DFT results

formula, space group, case, method, mean atomic volume [Å³/atom], experiment
NbCoNiAl, F-43m, at 4.5 GPa, SevenNet-l3i5 (machine-learned potential), 13.0, -
tetragonal CaCoSn, P4/nmm, -, r2SCAN meta-GGA, 23.2, -
rhombohedral CsPS2, R-3m, -, DFT (PBEsol), 23.0, -
Ti2W3S4Se6, P3m1, -, rVV10, 20.6, -
cubic LiZrIrGe, F-43m, -, DFT (PBEsol), 15.0, -
orthorhombic CsRbPdS2, Imm2, -, r2SCAN meta-GGA, 28.1, -
tetragonal AgGaTe2 (silver gallium telluride), I-42d, -, SCAN+rVV10, 29.9, volume 29.51 Å³/atom (diffraction)
monoclinic K2SnHfTe4, P2/m, -, DFT (PBEsol), 33.2, -
Sc2InAlN4, P4mm, -, DFT (PBEsol), 11.0, -
In2PbBr2I2, C2/m, -, r2SCAN meta-GGA, 39.1, -
rhombohedral InGa4PSb4, R3m, -, HSEsol, 27.5, -
tetragonal Zn2Y6Ga3Si, I4mm, -, HSE12+SOC, 22.5, -